Na₂In₃Br₅ (space group C2/m) by r2SCAN+SOC -> cell volume per atom 32.1 Å^3/atom
wolframite indium niobate, under 8 GPa by PBEsol -> cell volume per atom 11.5 Å^3/atom [measured: InNbO4 (P2/c) at ambient pressure: volume 11.96 Å³/atom (diffraction)]
Ba₄N₂HBr (space group R-3m) by PET-OMat-S (machine-learned potential) -> cell volume per atom 27.5 Å^3/atom
In₄Bi (space group P-3m1) by LDA -> cell volume per atom 26.3 Å^3/atom
TiGeO₄ (space group I4₁/a) by HSE06 -> cell volume per atom 9.4 Å^3/atom
Cd₂Al₂S₂Se₃ (space group P-3m1) by PET-MAD-S 1.6+D3(BJ) (machine-learned potential) -> cell volume per atom 23.0 Å^3/atom
chalcopyrite ZnSiP2 (space group I-42d) by GAM -> cell volume per atom 19.1 Å^3/atom
Mg2Cd2SeS3 (space group Imm2) by HSE06 -> cell volume per atom 19.7 Å^3/atom
HfTiSnO6 (space group P312) by PBEsol -> cell volume per atom 11.4 Å^3/atom
MgBe₇S₅Se₃ (space group P3m1) by PBEsol -> cell volume per atom 16.1 Å^3/atom
PdNiIn₂ (space group Fm-3m) by LDA -> cell volume per atom 15.7 Å^3/atom
Ca2Pb (space group Fm-3m) by HSE06 -> cell volume per atom 36.8 Å^3/atom
GaAl₂N₃ (space group P6₃mc), under 4 GPa by r²SCAN -> cell volume per atom 10.5 Å^3/atom
La₂Rh₄NiPdB₂ (space group I4/mmm) by HSE06 -> cell volume per atom 15.1 Å^3/atom
Na₂PbSnCl₆ (space group R3), under uniaxial strain of -3% in the [0001] direction by CHGNet 0.3.0 (machine-learned potential) -> cell volume per atom 28.6 Å^3/atom
Nb₂Ni₂GeSi (space group P4mm) by MACE-MPA-0 (machine-learned potential) -> cell volume per atom 14.2 Å^3/atom
NbSn₂S₆ (space group R-3) by rVV10 -> cell volume per atom 23.1 Å^3/atom
InAl₃As₂Sb₂ (space group R3m) by AM05 -> cell volume per atom 27.5 Å^3/atom
CaNiZn₄ (space group P-6m2) by r2SCAN+rVV10 -> cell volume per atom 16.1 Å^3/atom
Sr₄Au₄In₃Ag (space group P1) by PBEsol -> cell volume per atom 25.5 Å^3/atom
SrPdAl₃ (space group I4mm) by HSE06 -> cell volume per atom 20.9 Å^3/atom
Cd₃ZnSe₄ (space group R3m) by r²SCAN -> cell volume per atom 27.3 Å^3/atom
Hg₃ZnSTe₃ (space group R3m) by PET-OMAD-S (machine-learned potential) -> cell volume per atom 30.3 Å^3/atom
Ca₂Zn₂S₃Se (space group Pm) by PBEsol -> cell volume per atom 23.9 Å^3/atom
Ca₆Ge₂O (space group Fm-3m) by HSE06 -> cell volume per atom 24.6 Å^3/atom
InGa₃NSb₃ (space group P3m1) by LDA -> cell volume per atom 24.9 Å^3/atom
WNbCSn (space group P-6m2) by HSE06 -> cell volume per atom 15.1 Å^3/atom
Ba2N2F (space group C2/c) by r²SCAN -> cell volume per atom 19.8 Å^3/atom
PbSnSe₂ (space group Cm) by r2SCAN+rVV10 -> cell volume per atom 28.8 Å^3/atom
MgAg₂SiS₄ (space group P-42m) by AM05 -> cell volume per atom 21.5 Å^3/atom
ScNb2B6 (space group P6/mmm) by r2SCAN+rVV10 -> cell volume per atom 9.4 Å^3/atom
Rh₃Al (space group Pm-3m) by HSEsol+SOC -> cell volume per atom 13.2 Å^3/atom